Ba3In4O9 (space group R32) / r2SCAN0 / calculated least direct gap 4.32 eV / density 6.98 g/cm³ / energy above competing phases 17 meV/atom
Ba1 N2 Zr1 (space group P4/nmm) / an optimally tuned hybrid with spin-orbit coupling / calculated band gap 1.97 eV [experiment: band gap 1.97 eV (polycrystal, optical absorption edge)]